* Ag₂CuSbS₄ (I4̄2m, No. 121), Se_S defect, substituted fraction x = 1/16: DFT (r2SCAN) lattice constant a 5.469 angstrom, cell length c 12.07 angstrom, average nearest-neighbor distance at the 4-coordinate dopant site 2.576 angstrom, volume change per atom 0.845 %
* SrZnGa (P63/mmc), Cd substituting for Zn, 1 in 8: DFT (LDA) average DOS within approximately ±0.4 eV of the Fermi level 0.620 states/eV per atom
* MgZnGa (P6̄m2, No. 187), (112̄0) facet, 6.5-Å-thick slab: HSEsol WF 4.24 eV
* HfTiB4 (I-4m2), Nb substituting for Ti, 1 in 9: DFT (r2SCAN) theoretical energy gap between occupied and unoccupied states 0.000 eV
* V₄CuTe₈ (F4̄3m, No. 216), (0 0 1) facet, 16.1-Å-thick slab: hybrid DFT (HSE06) (remark: doubtful: the cells may be in different spin or electronic states, so their differences needn't come from the stated change) average DOS within approximately ±0.2 eV of the Fermi level 0.249 states/eV per atom, spin polarisation near the Fermi level -37.65 %
* Ca₂CoNiO₂ (I4̄2m, No. 121): DFT (r2SCAN) average DOS within approximately ±0.4 eV of the Fermi level 0.308 states/eV per atom, spin polarisation near the Fermi level -81.85 %, largest local spin magnetic moment μ_spin 1.191 μ_B
* FeSn, (10-11) film, approximately 8 Å thick, with In on the outermost Sn sites: DFT (r2SCAN) (remark: doubtful) WF 4.37 eV
* Ba2AuZn3 (Fmmm), Cu substituting for Au, 1 in 4: vdW-DF2 (remark: doubtful: it includes the strain energy of another functional's geometry) energy of substitution 1.24 eV
* Zn₆STe₅ (Pm, No. 6), neutral S_Te defect (site 1 of 5), 24-atom simulation cell, with respect to the elemental phases: DFT (r2SCAN) E_form -0.48 eV
* MgGaNO (Pca21), (100) surface, 8.4 Å film: hybrid DFT (HSE06) specific surface energy 1.59 J m⁻²
* Pt₈In₂P (Cmmm, No. 65), Ag_In defect, substituted fraction x = 1/6: DFT (PBEsol) average DOS within approximately ±0.4 eV of the Fermi level 0.557 states/eV per atom
* SnS (I4/m, No. 87), (1 0 0) facet, 5.5-Å-thick slab: HISS IP 5.52 eV; vs lab value: SnS (Pnma): ionisation energy = 4.71 eV (single crystal, (100) face, XPS valence band edge and secondary electron cutoff)
* SrBPO₅ (P3₁21, No. 152), neutral V_O defect (next to 2 B), calculated in a cell of 24 atoms: hybrid DFT (HSE06) average outward displacement of the defect's nearest neighbors -0.228 angstrom, largest atomic shift in the host crystal 0.338 angstrom
* RbGdTe4 (P4/nbm), (100) surface, 10.1 Å film: DFT (PBEsol) specific surface energy 0.43 J m⁻²
* Ag3CuCo2Sn2 (R-3m): HISS (remark: doubtful) spin polarisation near the Fermi level -13.67 %, largest local spin magnetic moment μ_spin 1.899 μ_B
* Cs₂SrZn₂Se₄ (C2/m, No. 12): MACE-MPA-0+D3(BJ) (machine-learned potential) E_f -1.23 eV/atom
* TaRhP (Pnma, No. 62), As_P defect, substituted fraction x = 1/8: HSEsol average DOS within approximately ±0.4 eV of the Fermi level 0.372 states/eV per atom
* Ti₂Mn₂VFeAl₂ (P4̄m2, No. 115): DFT (r2SCAN) (remark: doubtful) average DOS within approximately ±0.4 eV of the Fermi level 0.838 states/eV per atom, spin polarisation near the Fermi level -27.81 %, largest local spin magnetic moment μ_spin 3.170 μ_B
* Mo₂VSe₆ (Cm, No. 8): rev-vdW-DF2 E_f -0.68 eV/atom
* RhCo₈ (I4/mmm, No. 139), (1 0 0) facet, 3.7-Å-thick slab: DFT (PBEsol) nearest-neighbor distance averaged over all atoms 2.328 angstrom, extent of the slab's atomic coordinates along the surface normal 2.291 angstrom, minimum atomic pair distance r_min 2.246 angstrom
* BaPtPdIn2 (P4/nmm), neutral Pd vacancy, 30-atom cell: DFT (r2SCAN) average outward displacement of the defect's nearest neighbors -0.113 angstrom, largest atomic shift in the host crystal 0.124 angstrom
* Li3NdBi2 (P-3m1): DFT (r2SCAN) E_f -0.85 eV/atom
* BaPtBi (P6̄m2, No. 187), Cs_Ba defect, substituted fraction x = 1/8: DFT (r2SCAN) energy of substitution 2.19 eV
* Co₃Ni₅ (P2/m, No. 10): DFT (PBEsol) lattice constant a 4.894 angstrom, b-axis length 3.464 angstrom, cell length c 5.453 angstrom, mass per unit volume 9.395 g/cm3, nearest-neighbor distance averaged over all atoms 2.430 angstrom, cell angle beta (conventional cell) 116.0 deg
* In3Al4P2As5 (Cm): N12 m_h* (harmonic average over directions) 0.225 m₀, arithmetic mean of the Voigt and Reuss shear moduli 38.39 GPa, Young's modulus E in the Hill approximation 97.39 GPa, Voigt-Reuss-Hill Poisson ratio ν_VRH 0.269, empirically estimated Vickers hardness 5.796 GPa, isotropic aggregate V_P 5.224 km s⁻¹
* SrPb4Se5 (Immm): hybrid DFT (HSE06) theoretical band-gap energy 1.42 eV
* TlAgMnSnBr₆ (R3, No. 146): DFT (PBEsol) mass per unit volume 5.377 g/cm3, nearest-neighbor distance averaged over all atoms 2.742 angstrom, lattice constant a 7.395 angstrom, cell length c 18.89 angstrom, mean bond length at the Tl site for 6-fold coordination 3.254 angstrom, mean bond length at the Ag site for 6-fold coordination 2.884 angstrom
* Ti3AlC (C2/m), As substituting for Al, 1 in 7: DFT (r2SCAN) lattice constant a 5.889 angstrom, b-axis length 5.881 angstrom, cell length c 4.161 angstrom, average nearest-neighbor distance at the 12-coordinate dopant site 2.916 angstrom, volume change per atom -0.427 %
* Mg₂NiBr₆ (C2/m, No. 12), sheet, 2L: rVV10 magnetic moment 0.22 μ_B/atom
* Sc2In2AlN5 (R-3m), neutral H interstitial, 40-atom cell: hybrid DFT (HSE06) theoretical max. energy gap near E_F 2.442 eV, theoretical energy gap between occupied and unoccupied states 0.000 eV
* Y₅NiSe₄ (I4/m, No. 87), (1 1 0) facet, 12.6-Å-thick slab: DFT (PBEsol) specific surface energy 0.82 J m⁻²
* PtTiNb₂S₈ (P3m1, No. 156), neutral Pt_S defect (site 2 of 8), calculated in a cell of 36 atoms: r2SCAN+D3(BJ) average outward displacement of the defect's nearest neighbors 0.058 angstrom, largest atomic shift in the host crystal 0.144 angstrom